Computed values

Calculations on Al$_2$CuCo [Fm$\bar{3}$m] with PET-OMat-S (machine-learned potential) yield a G$_H$ of 61.29 GPa, a VRH Young's modulus of 161.2 GPa, a single-crystal elastic constant C11 of 180.0 GPa, a single-crystal elastic constant C12 of 127.4 GPa, a single-crystal elastic constant C44 of 106.8 GPa and a Poisson's ratio (Voigt–Reuss–Hill average) of 0.315.
With LDA, we obtain for cubic ZrBaO$_3$ [Pm$\bar{3}$m] (+1.6% uniaxial strain along [111]) (remark: without LO-TO splitting) a top zone-centre optical mode of 522 cm^-1. Experimentally, unstrained ZrBaO3 (cubic perovskite, Pm-3m) has a highest zone-centre phonon of 516 cm⁻¹ (single crystal, infrared reflectivity with Kramers-Kronig analysis).